Simulation summary

AgCrS2 (R3m); r²SCAN; cell volume per atom 18.3 Å³ per atom [measured: volume 18.11 Å³/atom (diffraction)]
Ba2MgB6O12 (R-3); HSE06 (remark: without LO-TO splitting); ω_max(Γ) 1565 cm⁻¹
chalcopyrite lithium aluminum telluride; r2SCAN+rVV10; cell volume per atom 29.7 Å³ per atom
ScRh3Ga2 (Cmmm); r²SCAN; total magnetic moment per atom 0.00 μB/atom